HSEsol gives monoclinic bismuth iron molybdate a volume of 13.4 A^3/atom. BLYP predicts that chromium(III) oxychloride (CrOCl) (space group Pmmn) (remark: it relaxed far from the starting structure) has a cell parameter a of 3.252 angstrom, a b of 3.919 angstrom and a cell parameter along the c axis of 13.668 angstrom. In the lab, CrOCl (Pmmn) shows a = 3.179 Å (on the paper's own axes).